First-principles data

[PET-OMat-S (machine-learned potential)] TaWNb2Si4P4 (space group I4mm): formation energy = -0.55 eV/atom
[r2SCAN] Co2Ru2NbTi (space group Imm2): formation energy = -0.11 eV/atom
[r2SCAN] MoTaSi2C4 (space group P3m1), P3m1 order with 30% unlike pairs: formation energy = 0.08 eV/atom
[PBEsol] Pb4MgS5 (space group R-3m): formation energy = -0.70 eV/atom
[PET-OMat-S (machine-learned potential)] Pb2CaTe3 (space group Immm): formation energy = -0.82 eV/atom
[SevenNet-l3i5 (machine-learned potential)] PtMo3S4Te4 (space group P2/m) (remark: doubtful: it includes the strain energy of another functional's geometry): formation energy = -0.32 eV/atom
[PET-OMat-S (machine-learned potential)] Ni4Y2MgGe3 (space group P-4m2): formation energy = -0.61 eV/atom
[optB88-vdW] V2Li2Se3S (space group P3m1) (remark: doubtful: it includes the strain energy of another functional's geometry): formation energy = -1.06 eV/atom
[LAK] MoK2OCl5 (space group I4mm) (remark: doubtful: it includes the strain energy of another functional's geometry): formation energy = -1.89 eV/atom
[HSE06] SrRhPdO6 (space group P312) (remark: doubtful: it includes the strain energy of another functional's geometry): formation energy = -0.96 eV/atom
[r2SCAN+SOC] Ag3Au4 (space group Immm) (remark: doubtful: it includes the strain energy of another functional's geometry): formation energy = -0.07 eV/atom
[LAK] MgHg7O8 (space group Cm) (remark: doubtful: it includes the strain energy of another functional's geometry): formation energy = -0.51 eV/atom
[PBEsol] FeLaO3 (space group R-3c): formation energy = -2.51 eV/atom; vs measured: FeLaO3 (Pnma): formation enthalpy = -1374 kJ/mol (298 K)
[mBEEF] PtZn (space group Pmmn): formation energy = -0.44 eV/atom
[PBEsol] Ba3Sc2HfO9 (space group P-3m1): formation energy = -3.12 eV/atom
[r2SCAN+rVV10] MoFeO4Cl (space group P4/nmm): formation energy = -1.81 eV/atom